* B1 sodium bromide(110), 6.4 Å film: SCAN E_vac − E_VBM 6.09 eV
* ordered Sc0.6In0.4N(100) (C2/m), 13.8 Å film: r²SCAN surface energy γ 2.61 J/m2
* rock-salt magnesium monoxide(001), 8.5 Å film: GGA-PBE electron affinity (EA) 1.73 eV [observed: MgO (Fm-3m): electron affinity = 1.2 eV]
* B3As2Sb (Imm2), point defect Te_As, 1 in 10: LDA (remark: doubtful) energy of substitution 2.22 eV
* PdNiSi(10-10) (P-62m), 10.6 Å film: r²SCAN (remark: doubtful: it includes the strain energy of another functional's geometry) surface energy γ 1.88 J/m2
* Ta2TiC3 (Immm): GGA-PBE volume 10.9 Å³ per atom
* HfZrCN(11-20) (R3m), 8.1 Å film: PET-OMAD-S (machine-learned potential) surface energy γ 3.25 J/m2
* Zr2Ag (I4/mmm): GGA-PBEsol formation energy from the elements -0.13 eV/atom
* W2MoSi6(001) (C222), 13.2 Å film: GGA-PBEsol average distance from each atom to its closest neighbor 2.502 angstrom, geometric slab thickness excluding atomic radii 11.11 angstrom, smallest interatomic separation 2.432 angstrom
* WReO6 (P4/mmm), Ta substituting for W, 1 in 4: r²SCAN (remark: doubtful: it includes the strain energy of another functional's geometry) energy of substitution -1.87 eV
* Ta2N (P-31m), neutral H interstitial, 27-atom cell: LDA electronic density of states near the Fermi level (within about 0.4 eV) 0.379 states/eV per atom
* Ni3S2, (10-11) film, about 8 Å thick, with Cr for the outermost Ni: GGA-PBE work function 3.87 eV
* LuSc2N3(010) (Immm), 6.9 Å film: LAK calculated direct gap E_g,dir 0.713 eV
* Sr2NbTiO6 (P4/mmm): LDA volume 12.1 Å³ per atom
* rutile NiF2 (P42/mnm), (001) surface, 7.7 Å film: WC (remark: doubtful) work function 4.88 eV
* K2CdZnBi2 (P-6m2), (11-20) surface, 7.2 Å film: GGA-PBEsol average distance from each atom to its closest neighbor 2.952 angstrom, geometric slab thickness excluding atomic radii 5.527 angstrom, smallest interatomic separation 2.586 angstrom
* LiCaSn (P-6m2), point defect Zn_Li (3-fold site), 1 in 12: r²SCAN length of lattice vector a 4.873 angstrom, c 10.88 angstrom, average nearest-neighbor distance at the 3-coordinate dopant site 2.776 angstrom, volume change per atom -0.733 %
* MoCoSi (Pnma): GGA-PBE formation energy from the elements -0.49 eV/atom
* rock-salt CsH (Fm-3m): GGA-PBEsol length of lattice vector a 6.262 angstrom, crystallographic density D_x 3.623 g/cc, average distance from each atom to its closest neighbor 3.131 angstrom, average nearest-neighbor distance around Cs (CN = 6) 3.131 angstrom [observed: a = 6.39 Å (powder, 300 K), density = 3.41 g/cm³ (cubic)]
* ordered Hf0.25Zr0.25Ti0.5N (I4/mmm): SevenNet-l3i5 (machine-learned potential) frequency of the lowest Γ-point optical mode (negative values denote imaginary frequencies) 142.1 1/cm
* ordered Ta0.5Nb0.5P (Pc), point defect Si_P (site 2 of 2), 25% Si: GGA-PBE calculated energy gap between occupied and unoccupied states 0.000 eV
* α-cristobalite SiO2 (P41212): HSE06@PBE calculated bandgap energy 7.41 eV [observed: SiO2 (amorphous): band gap = 8.9 eV (approximate)]
* monoclinic copper difluoride(010) (P21/c), 11.6 Å film: r2SCAN+D3(BJ) work function 7.36 eV
* Ru3Pt (Pm-3m): GGA-PBEsol crystallographic density D_x 15.10 g/cc, average distance from each atom to its closest neighbor 2.686 angstrom, length of lattice vector a 3.798 angstrom, average nearest-neighbor distance around Pt (CN = 12) 2.686 angstrom, average nearest-neighbor distance around Ru (CN = 12) 2.686 angstrom
* Cd2HgSeTe2(11-20) (P3m1), 9.0 Å film: LDA (remark: doubtful: it includes the strain energy of another functional's geometry) surface energy γ 0.37 J/m2
* InAlPAs (Pmm2), neutral As-on-P antisite, 32-atom cell, from the pure elements: PET-OMat-S (machine-learned potential) energy of formation 0.14 eV
* L12 Fe3Ge(111), 6.2 Å film: GGA-PBEsol magnetic moment 1.66 μ_B/atom
* MgCdCaO3 (C2/m): GGA-PBEsol Hill shear modulus 33.42 GPa, isotropic Young's modulus in the Voigt–Reuss–Hill (VRH) scheme 90.81 GPa, highest zone-center phonon frequency of the computed cell 537.2 1/cm, Poisson's ratio (Hill) 0.359, polycrystalline longitudinal sound velocity 5.856 km/s, polycrystalline transverse sound velocity 2.749 km/s
* NiCuAl (Cm), (010) surface, 5.5 Å film: r²SCAN electronic density of states near the Fermi level (within about 0.2 eV) 0.495 states/eV per atom
* LiSbSe2(010) (Cm), 11.4 Å film: GGA-PBE E_vac − E_VBM 4.95 eV
* CoNiSi4 (P-1), neutral Si interstitial, 36-atom cell: GGA-PBEsol electronic density of states near the Fermi level (within about 0.4 eV) 0.200 states/eV per atom
* PtTe2 (P-3m1), I substituting for Te, 1 in 18: r2SCAN+D3(BJ) (remark: doubtful: the average over energy may be far from the value at the Fermi level itself, and can even change the other way) electronic density of states near the Fermi level (within about 0.4 eV) 0.367 states/eV per atom